First-principles data

PBEsol gives NbV2Zn3 in C2/m a volume per atom of 13.9 A^3/atom.
HSE06 predicts that InTaF6 in R-3 (remark: doubtful) has a me* of 2.50 mₑ.
HSE06 predicts that rhombohedral gallium(III) oxide in #160 (keeping the Al2O3 lattice) has a computed lowest direct bandgap of 5.093 eV. When unstrained Ga2O3 (β, C2/m) is measured, the smallest direct gap is 4.9 eV (ARPES).
PBEsol predicts that monoclinic FeNi5 in #10 has a volume per atom of 10.5 A^3/atom.
HSE06 gives orthorhombic BaLaAgS3 in #63 ([001] axis strained by +3%, remaining dimensions unchanged) a computed energy gap of 2.70 eV.
G0W0+BSE predicts that trigonal CaSnF6 in #149 has an EB of the lowest-lying direct exciton of 2.764 eV, a lowest bright exciton energy of 7.362 eV and an index of refraction at 589 nm (excitons included) of 1.446.
PET-OMAD-S (machine-learned potential) predicts that orthorhombic ordered Ba0.5Sr0.5Ru2GeAs0.5P0.5 in #38 has a bulk elastic modulus of 81 GPa.
PBEsol gives cubic Y6InSnC2 in #225 a lowest optical-branch frequency at the BZ center (negative for an imaginary mode) of 61.67 cm-1.
HSE06 predicts that trigonal LiPd2Cu9 in #164 has a lowest optical-branch frequency at the BZ center (negative for an imaginary mode) of 83.45 cm-1.
PBEsol gives ScInS2 in R-3m (remark: doubtful: the gap is so narrow that the bands may be inverted) a me* of 0.94 mₑ.
r2SCAN predicts that cubic indium monotelluride in #225 ((111)-plane biaxial strain: +2.4%, cell clamped out of plane) (remark: without LO-TO splitting) has a maximum zone-center phonon frequency (no LO-TO splitting) of 69 cm-1.
PBEsol gives tetragonal Sr3BN3 in #123 an isotropic shear modulus μ (Hill approximation) of 19.43 GPa, an E_VRH of 53.52 GPa, an elastic modulus C11 of 137.7 GPa, an elastic modulus C12 of 39.13 GPa and an elastic modulus C13 of 41.18 GPa.
MACE-MPA-0+D3(BJ) (machine-learned potential) predicts that monoclinic Zn3PCl2I in #6 has a bulk elastic modulus of 32 GPa.
evGW0@r²SCAN predicts that MgV2O6 in C2/m (remark: doubtful: a label or description may not fit the structure that was computed) has a computed energy gap of 5.37 eV.
HSE06+BSE predicts that Ga2AlN3 in P3m1 (+1.5% uniaxial strain along [0001]) has an index of refraction at 589 nm (excitons included) of 2.341.
r2SCAN gives Cd3ZnSeTe3 in R3m (remark: doubtful) a lattice thermal conductivity parallel to c (300 K) of 3.187 W m⁻¹ K⁻¹.
LDA predicts that orthorhombic thallium(I) orthovanadate in #44 has a computed lowest direct bandgap of 2.268 eV.
r2SCAN predicts that cubic ScNi4Ga in #216 has a DOS near EF (about ±0.2 eV) of 0.705 states/eV per atom, an unscreened plasma energy averaged over polarisation directions of 3.653 eV and a direction-averaged ρλ of 11.16 10⁻¹⁶ Ω m².
HSE06 predicts that hexagonal TaAu3 in #194 (keeping the TaRh3 lattice) has a computed energy gap of 0.00 eV.
r²SCANh predicts that low cristobalite (silica) (+1% (100) biaxial strain) has a computed lowest direct bandgap of 7.089 eV. As measured, unstrained SiO2 (P42/mnm) has an optical gap of 8.75 eV (single crystal, 290 K, optical absorption threshold).
MACE-MPA-0 (machine-learned potential) gives tetragonal Pd2CuAgSn8 in #139 an isotropic shear modulus μ (Hill approximation) of 17.56 GPa, an E_VRH of 48.42 GPa, a highest Gamma-point phonon wavenumber of the calculated cell of 134.4 cm-1, a PdAgSn4–PdCuSn4 mixing energy (P4/mmm endmembers as reference) of 0.447 meV per atom, a Poisson's ratio (Hill) of 0.379 and a polycrystalline P-wave velocity of 3.443 km s⁻¹.
PBEsol gives trigonal TiSi3C4 in #156 (remark: without LO-TO splitting) a maximum zone-center phonon frequency (no LO-TO splitting) of 856 cm-1.
SCAN gives 2H delafossite cuprous aluminate (P = 12 GPa) a computed lowest direct bandgap of 2.737 eV.
HSE06 predicts that tetragonal BaYSb in #129 (keeping the BaCaSb lattice) has a DOS near EF (about ±0.2 eV) of 0.982 states/eV per atom.
HSE06 gives tetragonal YTi2Al4 in #139 a computed energy gap of 0.00 eV.
r²SCAN+D3(BJ) gives tetragonal V2Al in #139 a volume per atom of 13.8 A^3/atom.
r2SCAN predicts that Sc3N in P63/mcm has a 300 K lattice-scattering resistivity in the basal plane of 63.28 μΩ·cm, a phonon-induced electrical resistivity in the c direction at room temperature of 31.44 μΩ·cm, a total EPC strength λ of 0.381 and an electron mean free path (EMFP) at room temperature of 2.857 nm.
PBEsol predicts that monoclinic ordered Al2As0.5Sb0.5Bi in #10 (P = 2 GPa) has a cell parameter a of 6.737 Å, a b lattice parameter of 3.858 Å, a c of 7.218 Å, a D_calc of 6.715 g cm⁻³, an average nearest-neighbour interatomic distance of 2.731 Å and a d_min(Al–first shell) of 2.638 Å.
PBEsol gives trigonal Al6P3AsSb2 in #156 ([0001] axis strained by +1%, remaining dimensions unchanged) a strain energy of 1.005 meV per atom and a uniaxial stress σ (positive in tension) of 1.424 GPa.
LDA gives cubic ZrNi4Ag in #216 ((001)-plane biaxial strain: +2.4%, cell clamped out of plane) a DOS near EF (about ±0.2 eV) of 0.738 states/eV per atom, a strain energy of 22.70 meV per atom and a mean in-plane normal stress in the tension-positive convention of 11.46 GPa.
r2SCAN predicts that monoclinic Na3In3Se2S4 in #12 has a highest Gamma-point phonon wavenumber of the calculated cell of 274.5 cm-1 and a NaInSe2–NaInS2 mixing energy (P-3m1 endmembers as reference) of 6.090 meV per atom.
r2SCAN gives tetragonal Al3TiRh4 in #123 (keeping the Mg3TiRh4 lattice) (remark: without LO-TO splitting) a maximum zone-center phonon frequency (no LO-TO splitting) of 334 cm-1.